First-principles data

Within PET-MAD-S 1.6 (machine-learned potential), WInO₄ (tungsten indium oxide) in Cmmm (remark: without LO-TO splitting) is found to have a highest optical phonon frequency at Γ of 867 cm⁻¹. CsRb3K2As2 in P3m1 (+1% uniaxial strain along [0001]) was studied in DFT-r2SCAN (remark: without LO-TO splitting), where its highest optical phonon frequency at Γ equals 128 cm⁻¹. Measurements on N2 (Pa-3) at ambient pressure find a highest zone-centre phonon of 2328 cm⁻¹ (Raman). Within rVV10, elemental nitrogen (N) in C2/c (at a pressure of 6 GPa) (remark: without LO-TO splitting) is found to have a highest optical phonon frequency at Γ of 2327 cm⁻¹. Within r2SCAN+D3(BJ), Ti₃S₅Se in R3 (constrained to the Hf₃S₅Se lattice) (remark: without LO-TO splitting) is found to have a highest optical phonon frequency at Γ of 313 cm⁻¹. Within DFT-r2SCAN, Fr₂PdH₆ (francium palladium hydride) in Fm3̄m (remark: without LO-TO splitting) is found to have a highest optical phonon frequency at Γ of 1958 cm⁻¹. Within PET-OMat-S (machine-learned potential), intermetallic SrMgZrPt₂ in I4̄m2 (remark: without LO-TO splitting) is found to have a highest optical phonon frequency at Γ of 289 cm⁻¹. Within MACE-MPA-0 (machine-learned potential), intermetallic TiPdCu₂ in Pmmn (remark: without LO-TO splitting) is found to have a highest optical phonon frequency at Γ of 239 cm⁻¹. Ba2CuNiO4 in C2/m (-3% biaxial strain in the (001) plane, other dimensions held) was studied in DFT-PBEsol (remark: without LO-TO splitting), where its highest optical phonon frequency at Γ equals 585 cm⁻¹. MgTi2Au3 in P4/mmm was studied in EAM (force field) (remark: doubtful: it relaxed to a cell whose proportions differ from the given one's by over 8%; without LO-TO splitting), where its highest optical phonon frequency at Γ equals 222 cm⁻¹. Within DFT-PBEsol, ordered Hf₀.₅Ti₀.₅C in P4/mmm (remark: without LO-TO splitting) is found to have a highest optical phonon frequency at Γ of 655 cm⁻¹. intermetallic CaAg₃Ga₂ in Cmmm ((001) in-plane biaxial strain of -2%) was studied in DFT-PBEsol (remark: without LO-TO splitting), where its highest optical phonon frequency at Γ equals 253 cm⁻¹. As measured, unstrained SrTiO3 (cubic perovskite, Pm-3m) has a highest zone-centre phonon of 546 cm⁻¹ (earlier experimental reports). Within DFT-PBEsol, tetragonal strontium titanium oxide (+2% [100] uniaxial strain, lateral dimensions fixed) (remark: without LO-TO splitting) is found to have a highest optical phonon frequency at Γ of 801 cm⁻¹. monoclinic tungstic oxide in P2₁/c (ε_[100] = -2%, uniaxial) was studied in DFT-HSE06 (remark: doubtful: the cell isn't fully relaxed; without LO-TO splitting), where its highest optical phonon frequency at Γ equals 1110 cm⁻¹. NbV2Si6 in C222 was studied in PET-OMat-S (machine-learned potential) (remark: without LO-TO splitting), where its highest optical phonon frequency at Γ equals 423 cm⁻¹. sodium hexafluorobismuthate (NaBiF₆) in P312 was studied in PET-MAD-S 1.6 (machine-learned potential) (remark: without LO-TO splitting), where its highest optical phonon frequency at Γ equals 558 cm⁻¹. Within vdW-DF3-opt1, KBC in P6₃/mmc (remark: without LO-TO splitting) is found to have a highest optical phonon frequency at Γ of 966 cm⁻¹. Within DFT-r2SCAN, potassium tellurate(IV) (K₂TeO₃) in Cc (remark: without LO-TO splitting) is found to have a highest optical phonon frequency at Γ of 732 cm⁻¹. YAl3N4 in I-42m was studied in DFT-r2SCAN (remark: without LO-TO splitting), where its highest optical phonon frequency at Γ equals 694 cm⁻¹. ordered In₀.₂₅Ga₀.₂₅Al₀.₅Sb in P4̄m2 (at a pressure of 3 GPa) was studied in DFT-PBEsol (remark: without LO-TO splitting), where its highest optical phonon frequency at Γ equals 341 cm⁻¹. ordered Ba₀.₅Sr₂.₅SiO₅ in Fmm2 ((001) in-plane biaxial strain of -1.2%) was studied in DFT-PBEsol (remark: without LO-TO splitting), where its highest optical phonon frequency at Γ equals 923 cm⁻¹. Within r2SCAN+D3(BJ), KNa2SbO4 in I-42m (remark: without LO-TO splitting) is found to have a highest optical phonon frequency at Γ of 723 cm⁻¹. Within DFT (LDA), PbHgSe₂ (lead mercury selenide) in R3m (remark: without LO-TO splitting) is found to have a highest optical phonon frequency at Γ of 179 cm⁻¹. In the lab, unstrained CeO2 (cubic fluorite, Fm-3m) shows a highest zone-centre phonon of 464 cm⁻¹ (ceramic, 300 K, Raman scattering). ceria (CeO2) in Fm-3m (-0.8% biaxial strain in the (001) plane) was studied in DFT-PBEsol (remark: without LO-TO splitting), where its highest optical phonon frequency at Γ equals 450 cm⁻¹. Within CHGNet 0.3.0 (machine-learned potential), CdSnS₂ (cadmium tin sulfide) in C2/m ((001) in-plane biaxial strain of +1.2%) (remark: without LO-TO splitting) is found to have a highest optical phonon frequency at Γ of 191 cm⁻¹.